Calculated properties

DFT-PBEsol gives an isolated sheet of iron(II) iodide (uniaxial strain of -2% parallel to the shortest primitive vector) a net moment of 1.33 μB/atom. DFT-PBE gives RbKAu6S4 [Cm] (-1.5% uniaxial strain along [001]) a hole mass (harmonic mean over directions) of 1.520 m_e, an energy relative to the unstrained cell of 0.112 meV/atom and a uniaxial stress, positive in tension of -0.079 GPa. rev-vdW-DF2 predicts that iron(II) selenide [Cmme] ((001) biaxial strain, ε∥ = +2.4%, ε⊥ = 0) has a mean distance to the nearest neighbour of 2.342 Å, a shortest distance from Se to its first shell of neighbours of 2.342 Å and a longest distance from Se to its first shell of neighbours of 2.342 Å. DFT-PBEsol predicts that ordered BaZr0.5Ti0.5O3 [P4/mmm] has a hole mass (harmonic mean over directions) of 1.288 m_e. GFN1-xTB (tight binding) gives ordered Si0.125Ge0.875 [Amm2] (sheared by +3.6% between the [100] and [010] axes) an energy relative to the unstrained cell of 2.712 meV/atom and a shear stress of 0.998 GPa. DFT-PBEsol predicts that ordered InTe0.25Se0.25S0.5 [Pm] has an energy of formation of -0.42 eV/atom. DFT-PBEsol gives Cs2TaNbO6 [P4/mmm] an elastic constant C33 of 368.5 GPa, an elastic constant C44 of 115.4 GPa, a Poisson's ratio (Hill average) of 0.229, a longitudinal speed of sound in a polycrystal of 6.773 km/s, a transverse speed of sound in a polycrystal of 4.013 km/s and an elastic Debye temperature of 552.1 K. rigid-ion Morse (force field) gives ordered Ba0.5Sr0.5ZrO3 [P4/mmm] (+2.4% equibiaxial strain in (001)) an energy relative to the unstrained cell of 20.61 meV/atom and a mean in-plane stress, positive in tension of 8.845 GPa. DFT-r2SCAN gives ordered Cd0.5Zn0.5S [P-4m2] (remark: without LO-TO splitting) a top optical phonon of 310 cm-1. DFT-r2SCAN predicts that WTiO4 [Pmn2_1] (-2% equibiaxial strain in (001)) has a volume of 10.7 Å³/atom. PET-OMAD-S (machine-learned potential) predicts that AuZr2 [I4/mmm] (using the CuZr2 cell parameters) (remark: without LO-TO splitting) has a top optical phonon of 239 cm-1. MEAM (force field) predicts that Mn2Fe3Co3 [Pmm2] (+3.6% uniaxial strain along [100]) has an energy relative to the unstrained cell of 5.888 meV/atom and a uniaxial stress, positive in tension of 1.544 GPa. SevenNet-l3i5 (machine-learned potential) predicts that ordered CdGeS1.5Te0.5 [Pmmm] has a lowest optical phonon at the zone centre (negative if imaginary) of -160.0 cm⁻¹. DFT-PBE predicts that LiCdCoF6 [P-31c] (spins ferromagnetic) has a net moment of 0.44 μB/atom. DFT-PBEsol predicts that CaTiMoO6 [P312] (under uniaxial strain of +2% in the [0001] direction, other dimensions fixed) has an energy relative to the unstrained cell of 1.398 meV/atom and a uniaxial stress, positive in tension of 2.182 GPa. DFT (LDA) gives K2AgBr3 [P-3m1] a hole mass (harmonic mean over directions) of 1.181 m_e, a shear modulus (Hill average) of 10.24 GPa, a Young's modulus (Hill average) of 27.63 GPa, an elastic constant C11 of 42.85 GPa and an elastic constant C12 of 25.92 GPa. DFT-PBE gives a sheet of Sb2OSe2 a mean distance to the nearest neighbour of 2.527 Å, a height between the outermost atoms of 11.60 Å, a lattice constant a of 3.964 Å and a mean distance from the Sb site to its first shell of neighbours of 2.586 Å. PBE+D3(BJ) gives Ti2N2ClBr [Pmm2] (+0.75% biaxial strain in the (001) plane) a lowest optical phonon at the zone centre (negative if imaginary) of 78.61 cm⁻¹. DFT-PBE gives Sc3V3N8 [P-6] a volume of 14.7 Å³/atom. DFT (LDA) predicts that ordered Cu2Sb0.25As0.75 [Amm2] has a density of states within about 0.4 eV of the Fermi level of 0.317 states/eV per atom. rev-vdW-DF2 gives NbW2MoS8 [P3m1] (remark: doubtful) a density of states within about 0.4 eV of the Fermi level of 0.185 states/eV per atom. PBE+U gives EuW4Si2 [Pnnm] an energy of formation of 0.05 eV/atom. DFT (LDA) gives mercury sulfide [P3_121] (P = 4 GPa) a volume of 19.1 Å³/atom. In experiments on HgS (P3221) at ambient pressure, the volume is 23.55 Å³/atom (diffraction). DFT-PBEsol predicts that CaPb3 [Pm-3m] (remark: doubtful) has a density of states within about 0.2 eV of the Fermi level of 0.371 states/eV per atom and a mean Fermi velocity of 5.449 10⁵ m/s.